DFT results

[mBEEF] Ta₂V₃W (R3̄m), neutral antisite vanadium on the tungsten sublattice, 24-atom supercell: density of states within about 0.4 eV of the Fermi level = 0.965 states/eV per atom
[DFT-PBEsol] GdFe₂ (Fd3̄m): density of states within about 0.4 eV of the Fermi level = 1.156 states/eV per atom, spin polarisation near the Fermi level = -27.98 %, largest spin moment on one atom = 6.742 μB
[DFT-r2SCAN] Ag5Al, (11-20) film, about 9 Å thick ({110} on the underlying cubic axes), with Au for the outermost Ag: work function = 4.8 eV
[DFT-HSE06] AgSn(100) (I4/m), 5.3 Å slab: work function = 4.5 eV
[HSE12] ZnTe (zinc telluride) (P6₄22): calculated widest gap near the Fermi level = 1.765 eV, calculated gap between filled and empty levels = 1.765 eV [measured: ZnTe (F-43m): band gap 2.26 eV]
[DFT-PBEsol] Ba3Ga4Si2 (C2/m), (110) surface, 12.1 Å film: work function = 3.2 eV
[DFT-HSE06] Cs₂ZnSnTe₂Se₂ (C2): elastic Debye temperature = 130.4 K
[DFT-PBEsol] La₃Sb (Pm3̄m), germanium on the antimony site, 1 out of 8: substitution energy = 1.0 eV